BaMgCu2 (P63/mmc) | r2SCAN | a 4.537 Å | cell length c 11.18 Å | mass per unit volume 4.813 g cm⁻³ | mean nearest-neighbor separation 2.762 Å | shortest interatomic distance 2.641 Å
KAuTe2 (P4/mbm) | HSE06 | a 8.350 Å | cell length c 3.993 Å | mass per unit volume 5.861 g cm⁻³ | mean nearest-neighbor separation 2.935 Å | shortest interatomic distance 2.661 Å
K3TaNb2O9 (Pm), strontium incorporated on the potassium sublattice (site 3 of 3), 1-in-6 replacement | r2SCAN | a 3.998 Å | b lattice parameter 3.998 Å | cell length c 12.02 Å | average nearest-neighbor distance at the 12-coordinate dopant site 2.791 Å | volume change per atom -0.688 %
Sr2CuO3 (Immm), platinum incorporated on the copper sublattice, 1-in-5 replacement | r2SCAN | a 3.519 Å | b lattice parameter 3.944 Å | cell length c 12.64 Å | average nearest-neighbor distance at the 4-coordinate dopant site 2.041 Å | volume change per atom 1.020 %
In4NPAs2 (Pm), O substituting for P, 1 in 4 | r2SCAN | a 6.622 Å | b lattice parameter 4.051 Å | cell length c 7.003 Å | average nearest-neighbor distance at the 4-coordinate dopant site 2.289 Å | volume change per atom -2.455 %
rock salt CdO | PBEsol | a 4.690 Å | mass per unit volume 8.267 g cm⁻³ | mean nearest-neighbor separation 2.345 Å | mean separation ⟨d⟩ between cadmium and its 6 closest neighbors 2.345 Å; vs lab value: a = 4.7 Å, density 8.15 g/cm³ (rock-salt)
ordered MoVS1.5Te2.5 (P3m1), antimony incorporated on the molybdenum sublattice (site 1 of 2), 1-in-6 replacement | rVV10 | a 3.533 Å | cell length c 26.50 Å | average nearest-neighbor distance at the 6-coordinate dopant site 2.871 Å | volume change per atom 3.333 %
Pd8GaGe2 (Immm), Cd substituting for Pd (next to 2 Ga, 2 Ge and 7 Pd), 6.25% Cd | r2SCAN | a 3.899 Å | b lattice parameter 7.242 Å | cell length c 11.96 Å | average nearest-neighbor distance at the 11-coordinate dopant site 2.860 Å | volume change per atom 2.091 %
stannite Cu2HgSnSe4 (I-42m), lead incorporated on the copper sublattice, 1-in-8 replacement | r2SCAN | a 5.967 Å | cell length c 11.65 Å | average nearest-neighbor distance at the 4-coordinate dopant site 2.902 Å | volume change per atom 5.016 %
Ga2PbBr6 (R3) | r²SCAN+D3(BJ) | a 6.872 Å | cell length c 22.11 Å
CdI2-type HfSe2, tellurium incorporated on the hafnium sublattice, 11.1% Te-doped | r²SCAN+rVV10 | a 3.781 Å | cell length c 6.195 Å | average nearest-neighbor distance at the 6-coordinate dopant site 2.758 Å | volume change per atom 1.366 %
ordered Hg0.5Zn0.5S0.5Se0.5 (Pm) | r2SCAN | a 7.064 Å | b lattice parameter 4.063 Å | cell length c 10.12 Å
ZnSnPAs (I212121), Pb substituting for Sn, 10% Pb | HSE06 | a 5.766 Å | b lattice parameter 5.794 Å | cell length c 11.60 Å | average nearest-neighbor distance at the 4-coordinate dopant site 2.642 Å | volume change per atom 0.497 %
inverse Heusler Fe2CoGe, aluminum incorporated on the germanium sublattice, 1-in-8 replacement | r2SCAN | a 5.693 Å | average nearest-neighbor distance at the 8-coordinate dopant site 2.477 Å | volume change per atom 0.200 %
Y21Se13Cl (P3) | r2SCAN | a 10.32 Å | cell length c 10.02 Å
Sr2Pt3Sn (R-3m) | r2SCAN | a 5.796 Å | cell length c 13.24 Å
LaAuOS (Cmme), N substituting for O, 1 in 8 | r2SCAN | a 5.916 Å | b lattice parameter 5.813 Å | cell length c 9.174 Å | average nearest-neighbor distance at the 4-coordinate dopant site 2.348 Å | volume change per atom 0.922 %
CdAs2 (I4122) | r2SCAN | a 8.052 Å | cell length c 4.711 Å; vs lab value: a = 7.954, c = 4.678 Å
PtCoO2 delafossite, tin incorporated on the cobalt sublattice, 1-in-7 replacement | r2SCAN | a 2.872 Å | cell length c 17.96 Å | average nearest-neighbor distance at the 6-coordinate dopant site 2.036 Å | volume change per atom 4.571 %
Y5InTe4, (001) slab, thickness ≈ 9 Å, indices referred to the ordered cell | PBEsol | a 9.648 Å | mean nearest-neighbor separation 2.967 Å | out-of-plane distance between the outermost atoms 6.434 Å
Ti2NbCo3 (C2/c) | PBEsol | a 7.661 Å | b lattice parameter 11.71 Å | cell length c 4.052 Å
SbSeO, nanosheet | PBEsol | a 3.675 Å | b lattice parameter 14.60 Å | out-of-plane distance between the outermost atoms 1.909 Å
Ag2In (P-62m), cadmium incorporated on the indium sublattice (site 1 of 2), 11.1% Cd-doped | r2SCAN | a 8.121 Å | cell length c 2.979 Å | average nearest-neighbor distance at the 11-coordinate dopant site 2.915 Å | volume change per atom -0.720 %
Cr3CN (Cmcm) | r2SCAN | a 2.770 Å | b lattice parameter 9.177 Å | cell length c 6.830 Å